First-principles data

With PBEsol, we obtain for hexagonal lutetium oxide Lu3O (#182) a volumetric mass density of 11.08 g cm⁻³, a ⟨dNN⟩ of 2.351 angstrom, a unit-cell edge length a of 5.898 angstrom, a unit cell dimension c of 5.383 angstrom and an average of the 2 shortest interatomic distances from the Lu site of 2.351 angstrom. With r2SCAN, we obtain for Ti3O (R32) (at 4 GPa) a mean atomic volume of 13.3 Å3/atom. Experiment gives Ti3O (P-31c) at ambient pressure a volume of 13.72 Å³/atom (diffraction). With LDA, we obtain for cubic cuprous selenide (Cu2Se) (#224) a theoretical E_gap of 1.56 eV. As measured, Cu2Se (phase not stated) has a band gap of 1.4 eV (300 K, indirect). With r2SCAN, we obtain for monoclinic scandium silver bismuth sulfide ScAg2BiS4 (#10) a mean atomic volume of 20.9 Å3/atom. Calculations on cubic intermetallic CrGa12 (#204) with HSE12s yield a mean atomic volume of 16.4 Å3/atom. With PBEsol+SOC, we obtain for hexagonal intermetallic Y8Fe (#189) a net magnetic moment μ of 0.13 Bohr magnetons per atom. With MACE-MPA-0 (machine-learned potential), we obtain for orthorhombic cesium gold mercury telluride CsAuHgTe2 (#67) a lowest zone-centre optic mode frequency (negative when imaginary) of 10.85 cm-1. Calculations on trigonal Hf2 S2 Se4 Ta1 (#156) with r²SCAN+rVV10 yield a density of states N(E) averaged over approximately EF ± 0.2 eV of 0.289 states/eV per atom.